Simulation summary

Within PET-OMat-S+D3(BJ) (machine-learned potential), Sn3Ge3Si6N16 (P1) is found to have a volume per atom of 12.3 A^3/atom.
Within PET-OMat-S (machine-learned potential), wurtzite CdSe (#186) is found to have a volume per atom of 29.9 A^3/atom. Measurements on CdSe (P63mc) find a volume of 28.05 Å³/atom (diffraction).
ordered Cd0.875Zn0.125S (#156) ((11-20)-plane biaxial strain: -0.8%) was studied in LDA, where its volume per atom equals 23.5 A^3/atom.
Within PBEsol, Y2InN3 (#71) is found to have a volume per atom of 13.8 A^3/atom.
Within PET-OMat-S+D3(BJ) (machine-learned potential), Mo4Se7Te (Cm) is found to have a volume per atom of 20.4 A^3/atom.
WPt2 (Immm) was studied in MACE-MPA-0 (machine-learned potential), where its volume per atom equals 15.5 A^3/atom.
ScAlP2 (#156) was studied in PBEsol, where its volume per atom equals 22.9 A^3/atom.
zincblende SiC ((111)-plane biaxial strain: -3%) was studied in PBE, where its volume per atom equals 9.9 A^3/atom. In experiments on unstrained SiC (F-43m), the volume is 10.35 Å³/atom (diffraction).
BaHgPb (#12) ((001)-plane biaxial strain: +3%) was studied in SevenNet-0 (machine-learned potential), where its volume per atom equals 36.0 A^3/atom.
Within LDA, orthorhombic CuTe is found to have a volume per atom of 22.1 A^3/atom. Experiment gives it a volume of 22.45 Å³/atom (diffraction).
CuInAl4S8 (#160) ((11-20)-plane biaxial strain: -1%) was studied in SevenNet-0 (machine-learned potential), where its volume per atom equals 18.6 A^3/atom.
PbMgZnN2 (#13) was studied in PBE, where its volume per atom equals 14.6 A^3/atom.
Within PBEsol, Sn2BiNbO6 (#25) is found to have a volume per atom of 16.3 A^3/atom.
RuIrCo (#156) (under 3 GPa pressure) was studied in PBEsol, where its volume per atom equals 12.6 A^3/atom.
Within PET-OMat-S (machine-learned potential), A15 Nb3Pt (Pm-3n) (-1% uniaxial strain along [110]) is found to have a volume per atom of 17.5 A^3/atom. In the lab, unstrained Nb3Pt (Pm-3n) shows a volume of 17.16 Å³/atom (diffraction).
SbGaN2 (#156) was studied in PBEsol, where its volume per atom equals 15.8 A^3/atom.